| compound | symmetry | case | functional | remark | result | experiment |
|---|---|---|---|---|---|---|
| Mo₂SSe₃ | P2/m | 2D form, number of layers: 1 | PBE+D3(BJ) | - | cleavage energy 0.54 J/m² | - |
| yttrium aluminum nitride (YAl₂N₃) | P2₁/m | (100) face, 5.6 Å thick layer | r2SCAN meta-GGA | - | mean distance to the nearest neighbour 1.959 Å; distance between the film's outermost nuclei 4.302 Å; shortest distance between two atoms 1.837 Å | - |
| MgZnO2 | Cm | - | r2SCAN meta-GGA | - | shortest distance between two atoms 1.958 Å | - |
| cesium indium iodide (CsInI₂) | P3̄m1 | (101̄0) face, 4.5 Å thick layer | HSE06@PBE | - | ionization energy 5.55 eV | - |
| SnSi₄C₂Ge₃ | Cm | P dopant on a Ge site (P_Ge) (site 3 of 3), substituted fraction x = 1/9 | r2SCAN meta-GGA | - | substitution energy -0.18 eV | - |
| lutetium indium aluminum arsenide (Lu₂InAl₂As) | Amm2 | (010) face, 8.4 Å thick layer | PBE+D3 | - | density of states within about 0.2 eV of the Fermi level 0.331 states/eV per atom | - |
| In₃Sn₄SbSe₁₀ | Pm | - | PET-OMat-S (machine-learned potential) | - | highest zone-centre vibration of the computed cell 169.5 cm⁻¹; energy of mixing from Sn2Sb2Se5 and Sn2In2Se5 in the Cm structure 3.606 meV/atom | - |
| Ti-Ta-Al compound Ti₃TaAl₈ | Cm | - | DFT (PBEsol) | - | density of states within about 0.4 eV of the Fermi level 0.445 states/eV per atom | - |
| InScGaYN₄ | Pmm2 | - | DFT (PBE) | - | electron effective mass 0.61 electron masses | - |
| beryllium cadmium tin phosphide (BeCdSn₂P₄) | I4̄ | (100) face, 8.5 Å thick layer | r2SCAN meta-GGA | - | electron affinity 3.90 eV | - |
| face-centered cubic zirconium | - | neutral Zr self-interstitial (Zrᵢ), 27-atom supercell, referenced to the pure elements | SevenNet-l3i5 (machine-learned potential) | - | formation energy 3.78 eV | - |
| In6Se5S | Cm | - | SevenNet-l3i5+D3(BJ) (machine-learned potential) | - | bulk modulus 29 GPa | - |
| Cd₄SSe₃ | Pmm2 | - | Stillinger-Weber (force field) | - | volume 26.9 Å³ per atom | - |
| Fe3CoPdNi | Amm2 | (010) surface, 7.1 Å film | DFT (PBEsol) | - | work function 4.50 eV | - |
| La2NiO4 | Fmmm | - | DFT (PBEsol) | - | density of states within about 0.4 eV of the Fermi level 0.400 states/eV per atom; spin polarisation near the Fermi level -55.47 %; largest spin moment on one atom 0.695 μB | La2NiO4 (P42/ncm): ordered moment = 1.7 μB (for Ni, roughly) |
| Mg6AuAg | P4/mmm | neutral Ag vacancy, 32-atom cell, from the pure elements | DFT-LDA | doubtful: it includes the strain energy of another functional's geometry | formation energy 1.14 eV | - |
| Pt-Cu-Al compound PtCuAl₄ | I422 | In dopant on an Al site (In_Al), doped with 25% indium | DFT (PBEsol) | - | density of states within about 0.4 eV of the Fermi level 0.379 states/eV per atom | - |
| RbCsClI | R3m | (112̄0) face, 5.1 Å thick layer | DFT (PBE) | - | electron affinity 1.57 eV | - |
| cesium hexachlorotungstate(IV) | - | (110) slab, around 7 angstroms thick, outermost chlorine swapped out for iodine | HSE06 hybrid DFT | - | theoretical band gap 0.32 eV | - |
| indium gallium arsenide (InGa₂As₃) | P3m1 | neutral Ga vacancy defect (Vac_Ga) (site 1 of 2), 24-atom supercell, referenced to the pure elements | DFT (PBE) | - | formation energy 3.06 eV | - |
| scandium indium aluminum sulfide (ScInAl₂S₆) | R3 | Ga dopant on an Al site (Ga_Al) (site 1 of 2), substituted fraction x = 1/8 | r2SCAN meta-GGA | - | lattice constant a 6.306 Å; lattice constant c 16.97 Å; mean distance from the doped site to its 6 nearest neighbours 2.489 Å; change in volume per atom 0.376 % | - |
| wurtzite cadmium(II) selenide | P6₃mc | (112̄0) face, 6.4 Å thick layer | r2SCAN meta-GGA | - | surface energy 0.35 J/m² | - |
| cadmium zinc chloride (CdZnCl₄) | C2/m | - | PBEsol+D3(BJ) | doubtful | hole mass (harmonic mean over directions) 1.245 m_e | - |
| caesium triiodide | Pnma | (010) face, 6.8 Å thick layer | DFT (PBEsol) | - | surface energy 0.06 J/m² | - |